formula & space group & case & method & calculated VBM–CBM gap [eV] & experimental value \\
\hline
antifluorite sodium selenide & - & - & B3PW91 & 3.4 & - \\
NiMn2Ge & P4/mmm, no. 123 & - & DFT-HSE06 & 0.0 & - \\
LaCaCsCl6 & P312, no. 149 & in the CsCaLaBr6 lattice & r2SCAN+SOC & 5.0 & - \\
CsI2 & C2/m, no. 12 & (100) biaxial strain, ε = +1% & DD-r2SCANH & 3.3 & - \\
Cd2MgSeSTe & Cm, no. 8 & (001) biaxial strain, ε = +2% & DFT (LDA) & 0.8 & - \\
CdSr4O5 & I4/mmm, no. 139 & - & DFT-r2SCAN & 2.3 & - \\
LaRhTe & F-43m & - & DFT-HSE06 & 1.2 & - \\
CdTi2 & I4/mmm, no. 139 & - & HISS & 0.0 & - \\
Ir4GeSi & P4/mmm, no. 123 & in the Ni4GeSi lattice & DFT-PBEsol & 0.0 & - \\
Cs4Ag2PAs & P-6m2 & on the lattice of Cs4Na2PAs & DFT (LDA) & 0.0 & - \\
Zr2In2Ag2TeSe5 & Pm, no. 6 & - & DFT-HSE06 & 0.9 & - \\
ScNbO4 & C2/m & - & DFT (LDA) & 3.2 & ScNbO4 (P2/c): optical gap = 4.8 eV (from a fit with excitons, not a Tauc plot, at room temperature, by diffuse reflectance, on a powder) \\
ZrTaC2 & Pmmn, no. 59 & - & HSE12s+SOC & 0.0 & - \\
silver copper sulfide & Cmcm, no. 63 & - & DFT-HSE06 & 1.2 & AgCuS (room-temperature orthorhombic (beta), Cmc21): band gap = 0.9 eV (optical diffuse reflectance) \\
Au2Na3I & P4/mmm, no. 123 & - & N12-SX & 0.0 & - \\
GeSi2 & C2/m, no. 12 & - & DFT-HSE06 & 1.1 & - \\